Computed values

With PBEsol, we obtain for AlGaS2Se [Cm] (remark: without LO-TO splitting) a highest-frequency Γ mode without LO–TO splitting of 426 1/cm.
Calculations on B2 TiRu with PBEsol (remark: without LO-TO splitting) yield a highest-frequency Γ mode without LO–TO splitting of 231 1/cm.
With PBEsol, we obtain for Pb2GeTe4 [P2_1/m] (remark: without LO-TO splitting) a highest-frequency Γ mode without LO–TO splitting of 221 1/cm.
With SevenNet-l3i5 (machine-learned potential), we obtain for PbPtN [P42/mmc] (remark: without LO-TO splitting) a highest-frequency Γ mode without LO–TO splitting of 838 1/cm.
Calculations on MgSnH6 [P312] with PBEsol (remark: without LO-TO splitting) yield a highest-frequency Γ mode without LO–TO splitting of 1686 1/cm.
Calculations on Be4CdTe5 [I-4m2] with PET-OMat-S+D3(BJ) (machine-learned potential) (remark: without LO-TO splitting) yield a highest-frequency Γ mode without LO–TO splitting of 528 1/cm.
With PET-OMat-S (machine-learned potential), we obtain for In2Ga2PSb3 [P3m1] (remark: without LO-TO splitting) a highest-frequency Γ mode without LO–TO splitting of 286 1/cm.
With PET-MAD-S 1.6 (machine-learned potential), we obtain for Cs2Li2HfS4 [C222] (remark: without LO-TO splitting) a highest-frequency Γ mode without LO–TO splitting of 420 1/cm.
With SevenNet-0 (machine-learned potential), we obtain for TiCuSi [P6_3/mmc] (remark: without LO-TO splitting) a highest-frequency Γ mode without LO–TO splitting of 326 1/cm.
With EAM (force field), we obtain for Pd3NiAu2 [P4/mmm] (remark: without LO-TO splitting) a highest-frequency Γ mode without LO–TO splitting of 224 1/cm.
Calculations on Sr2UCdO6 [Fm-3m] with MACE-MPA-0 (machine-learned potential) (remark: without LO-TO splitting) yield a highest-frequency Γ mode without LO–TO splitting of 758 1/cm.
Calculations on WMn2 [Fd-3m] with MACE-MPA-0 (machine-learned potential) (remark: without LO-TO splitting) yield a highest-frequency Γ mode without LO–TO splitting of 202 1/cm.
Calculations on Pb5MgSe3S3 [P4/mmm] with r²SCAN (remark: without LO-TO splitting) yield a highest-frequency Γ mode without LO–TO splitting of 261 1/cm.
With PET-OMat-S (machine-learned potential), we obtain for Hf2Co2Cu [P4/mbm] (remark: without LO-TO splitting) a highest-frequency Γ mode without LO–TO splitting of 245 1/cm.
Calculations on Hf3Zr3GaBi2 [P-62m] with MACE-MPA-0 (machine-learned potential) (remark: without LO-TO splitting) yield a highest-frequency Γ mode without LO–TO splitting of 210 1/cm.
With PET-OMat-S (machine-learned potential), we obtain for SnGe2SeTe2 [I4/mmm] (remark: without LO-TO splitting) a highest-frequency Γ mode without LO–TO splitting of 105 1/cm.
Calculations on GeSi5 [P-3m1] (ε_[0001] = -1%, uniaxial) with CHGNet 0.3.0 (machine-learned potential) (remark: without LO-TO splitting) yield a highest-frequency Γ mode without LO–TO splitting of 395 1/cm.
With EAM (force field), we obtain for Co4Pd4Pt5 [I4/m] (remark: without LO-TO splitting) a highest-frequency Γ mode without LO–TO splitting of 229 1/cm.
With HSE06+D3, we obtain for rhombohedral S (pressurized to 1 GPa) (remark: without LO-TO splitting) a highest-frequency Γ mode without LO–TO splitting of 497 1/cm. Experiment gives S (R-3) at ambient pressure a highest zone-centre phonon of 471 cm⁻¹ (183 K, Raman).
Calculations on Co2BiCu2In [P3m1] with PET-OMat-S (machine-learned potential) (remark: without LO-TO splitting) yield a highest-frequency Γ mode without LO–TO splitting of 212 1/cm.
Calculations on TiMoFe [Imma] with SevenNet-0 (machine-learned potential) (remark: without LO-TO splitting) yield a highest-frequency Γ mode without LO–TO splitting of 315 1/cm.
Calculations on NiAg8 [I4/mmm] with EAM (force field) (remark: without LO-TO splitting) yield a highest-frequency Γ mode without LO–TO splitting of 165 1/cm.
With PET-OMat-S (machine-learned potential), we obtain for Sn4S6SeTe [R3m] (remark: without LO-TO splitting) a highest-frequency Γ mode without LO–TO splitting of 288 1/cm.
With SevenNet-l3i5 (machine-learned potential), we obtain for Ti4CdSb [P-6m2] (remark: without LO-TO splitting) a highest-frequency Γ mode without LO–TO splitting of 270 1/cm.
Calculations on CaPd2SiP [I4mm] with PET-OMat-S (machine-learned potential) (remark: without LO-TO splitting) yield a highest-frequency Γ mode without LO–TO splitting of 400 1/cm.
Calculations on Si2ZrGeO8 [I-42m] with MACE-MPA-0 (machine-learned potential) (remark: without LO-TO splitting) yield a highest-frequency Γ mode without LO–TO splitting of 844 1/cm.
Calculations on PuCo3C [Pm-3m] with PET-OMat-S (machine-learned potential) (remark: without LO-TO splitting) yield a highest-frequency Γ mode without LO–TO splitting of 489 1/cm.
With MACE-MPA-0 (machine-learned potential), we obtain for HgGeO3 [R-3c] (remark: without LO-TO splitting) a highest-frequency Γ mode without LO–TO splitting of 605 1/cm.
With PBEsol, we obtain for Ta5Bi [Cmmm] (remark: without LO-TO splitting) a highest-frequency Γ mode without LO–TO splitting of 185 1/cm.
With PET-MAD-S 1.6+D3(BJ) (machine-learned potential), we obtain for ordered Hg0.25Zn0.75S0.75Te0.25 [P3m1] (remark: without LO-TO splitting) a highest-frequency Γ mode without LO–TO splitting of 328 1/cm.
Calculations on IrBO3 [R-3c] with PET-OMat-S (machine-learned potential) (remark: without LO-TO splitting) yield a highest-frequency Γ mode without LO–TO splitting of 1295 1/cm.
With PET-MAD-S 1.6 (machine-learned potential), we obtain for AlGeSb [P-3m1] (remark: without LO-TO splitting) a highest-frequency Γ mode without LO–TO splitting of 407 1/cm.